Simulation summary

When C2H8ClN5O [P-1] (-4.5% uniaxial strain along [001]) is calculated with HSE06+D3(BJ), the theoretical lowest direct bandgap is 6.034 eV.

We ran HSE on ferroelectric lithium metatantalate [#161] and found that its theoretical lowest direct bandgap is 5.280 eV. As measured, LiTaO3 (R3c) has a smallest direct gap of 4.9 eV (298 K).

We ran GGA-PBEsol on Co2NbRu4Ta [#25] and found that its formation enthalpy is -0.17 eV/atom.

We ran MACE-MPA-0 (machine-learned potential) on Cs2SnO2 [P-1] and found that its formation enthalpy is -1.49 eV/atom.

When CeInLi2 [#225] is calculated with r²SCAN, the formation enthalpy is -0.30 eV/atom.

When Hf3Cr2C2N3 [R3m] is calculated with r²SCAN, the net magnetization is 0.52 Bohr magnetons per atom.

We ran GGA-PBEsol on InBi [P4/nmm] (remark: doubtful: it relaxed to a cell whose proportions differ from the given one's by over 8%) and found that its mean atomic volume is 29.1 Å3/atom. As measured, it has a volume of 29.88 Å³/atom (diffraction).

We ran GGA-PBEsol on FeIn3 [#136] and found that its formation enthalpy is 0.03 eV/atom.

We ran HSE on MnNbTa [#156] and found that its theoretical electronic band gap is 0.00 eV.

We ran LDA on NOP [#24] and found that its average electron effective mass is 0.77 mₑ.

When ordered Rb0.8K0.2H [#166] is calculated with r²SCAN (remark: doubtful), the average electron effective mass is 0.50 mₑ.

We ran WC on FeCo2NiPd [P-1] (P-1 order with 60% unlike pairs) and found that its net magnetization is 1.41 Bohr magnetons per atom.

We ran SCAN on La3Mg3PdPt2 [#189] ((0001)-plane biaxial strain: +1%) and found that its density of electronic states g(E) within roughly 0.2 eV on either side of the Fermi level is 0.737 states/eV per atom.

We ran Stillinger-Weber (force field) on Hg6S5Te [#146] and found that its incompressibility is 63 GPa.

When C2CoPu [#38] is calculated with vdW-DF2, the mean atomic volume is 13.5 Å3/atom.

When AsHgSb [#156] is calculated with HSE, the mean atomic volume is 26.4 Å3/atom.